| Compound | Symmetry | System | experimental value | Theory | Remark | Result |
|---|---|---|---|---|---|---|
| ordered Mg₀.₇₅Hg₀.₂₅Se | No. 65 | - | - | r2SCAN meta-GGA | - | D_calc 5.691 g/cm3; avg. NN distance r_NN 2.736 Å; unit cell dimension a 7.821 Å; lattice constant b 11.20 Å; lattice constant c 3.929 Å; average distance from the Se site to its 6 nearest neighbors 2.782 Å |
| Rb2TeO3 | P321 | +1.5% biaxial strain in the (0001) plane | - | HSE06 hybrid DFT | without LO-TO splitting | ω_max(Γ) 784 1/cm |
| wurtzite-derived Mg₂PN₃ | - | uniaxial strain ε = -1% along [001] | unstrained Mg2PN3 (Cmc21): band gap = 5.3 eV (powder, N K-edge X-ray emission and absorption spectroscopy) | HSE06 hybrid DFT | - | calculated band gap E_g 5.09 eV |
| Li₂CuGaF₆ | No. 12 | - | - | DFT (PBEsol) | - | electron band mass 0.85 m_e |